Crystal & Space group & Case & lab value & Functional & Remark & Result \\
\hline
wurtzite GaSb & P63mc & - & GaSb (F-43m): shear modulus 34 GPa (polycrystal, 298 K), Young's modulus 85 GPa (polycrystal, 298 K) & MACE-MPA-0 (machine-learned potential) & - & GH 26.51 GPa; VRH-averaged elastic modulus E 67.51 GPa; single-crystal elastic constant C11 86.04 GPa; single-crystal elastic constant C12 35.66 GPa; single-crystal elastic constant C13 24.97 GPa; single-crystal elastic constant C33 103.7 GPa \\
La4Al3FeO12 & Im-3m, no. 229 & (001) in-plane biaxial strain of +1.2% & - & HSEsol & - & net magnetic moment μ 0.05 μ_B/atom \\
γ-CuBr & F-43m, no. 216 & (111) in-plane biaxial strain of +2%, no out-of-plane cell relaxation & unstrained CuBr (F-43m): highest zone-centre phonon 138 cm⁻¹ (single crystal, 80 K, Raman) & PBE & without LO-TO splitting & top zone-centre optical mode 105 cm^-1 \\
YAlN2 & R-3m, no. 166 & - & - & PBEsol & doubtful: it includes the strain energy of another functional's geometry & formation energy -1.42 eV atom⁻¹ \\
ZrN & P63/mmc, no. 194 & -3% [1-100] uniaxial strain, lateral dimensions fixed & - & PBEsol & doubtful & average electron speed at the Fermi level 4.763 10⁵ m/s \\
LiPF6 & R-3, no. 148 & (0001) in-plane biaxial strain of +3% & - & HSE06@PBE & - & computed smallest direct gap 9.922 eV \\
RuNiAl2 & P4/mmm, no. 123 & - & - & WC & - & single-crystal elastic constant C13 132.6 GPa; single-crystal elastic constant C33 340.1 GPa; single-crystal elastic constant C44 122.4 GPa \\
NbP & P-6m2 & +1.5% biaxial strain in the (0001) plane & - & PET-OMAD-S (machine-learned potential) & - & cell volume per atom 15.8 Å³ per atom \\
LaTaCl8 & P2 & - & - & PET-OMAD-S (machine-learned potential) & doubtful: it includes the strain energy of another functional's geometry & formation energy -1.57 eV atom⁻¹ \\
ScGe2SbSe5 & P3m1, no. 156 & - & - & LDA & - & harmonic mean of the directional hole effective masses 0.937 m0 \\
Al3GaS6 & R3, no. 146 & [0001] axis strained uniaxially by +1.5% & - & PBE & without LO-TO splitting & top zone-centre optical mode 377 cm^-1 \\
SeMoO6 & P4/mmm, no. 123 & under 7.5 GPa pressure & - & PBEsol & - & cell volume per atom 12.3 Å³ per atom \\